Simulation summary

| Compound | Space group | Case | Method | Result | measured |
|---|---|---|---|---|---|
| Ca₂V₂O₇ | P1̄ | -1.5% uniaxial strain along [010] | hybrid DFT (HSE06) | calculated Eg^dir 4.593 eV | unstrained Ca2V2O7 (P-1): band gap = 2.67 eV (powder, UV-visible absorption edge) |
| GaAl₃As₃Sb | Cm | -1.5% biaxial strain in the (100) plane, other dimensions held | hybrid DFT (HSE06) | calculated Eg^dir 1.577 eV; ΔE vs. the undeformed cell 6.168 meV atom⁻¹; mean biaxial stress (tension positive) -2.790 GPa | - |